DFT-PBE predicts that hexagonal Rb2Gd3AsS4 (space group No. 194) has an average volume per atom of 28.1 Å^3/atom.
DFT-HSE06 gives monoclinic Te3O8 (space group No. 5) a calculated smallest direct band-gap energy Eg,dir of 3.24 eV.
DFT-PBE predicts that AgZnF3 fluoroperovskite has a calculated smallest direct band-gap energy Eg,dir of 2.31 eV.
DFT-r2SCAN predicts that cubic K3MoF6 (space group No. 225) (remark: the magnetic order is undecided) has a largest atomic magnetic moment of 1.69 Bohr magnetons, a magnetic polarization J of 0.00 T and an energy change from FM to the most stable non-FM ordering of 0.0 meV per magnetic atom.
Experimentally, Mn3O4 (I41/amd) has a volume of 11.25 Å³/atom (295 K, diffraction). DFT-PBE gives tetragonal Mn3O4 (space group No. 141) an average volume per atom of 11.3 Å^3/atom.
In experiments on LuRu3B2 (P6/mmm), the band gap is 0 eV (a metal, no gap). DFT-PBE predicts that hexagonal LuRu3B2 (space group No. 191) has a calculated bandgap energy of 0.00 eV.
r2SCAN+rVV10 gives tetragonal KB(OH)4 (space group No. 108) a magnetic moment per atom of 0.00 μ_B/atom.
DFT-r2SCAN predicts that triclinic CdS2O7 (space group No. 2) has a formation energy per atom of -1.41 eV per atom.
DD-r2SCANH with spin-orbit coupling predicts that Lu3YAc4O12 (space group P-1) has a calculated bandgap energy of 6.84 eV.
r2SCAN+U predicts that monoclinic RbMnCl4 (space group No. 14) has a formation energy per atom of -1.61 eV per atom.
PBEsol against the same mixture predicts that cubic CdZrF6 (space group No. 225) (compare: mixture) has a PBEsol energy relative to the mixture of competing phases of 0.0 meV atom⁻¹.
r2SCAN+U gives CuVF7 (space group P-1) a formation energy per atom of -2.43 eV per atom.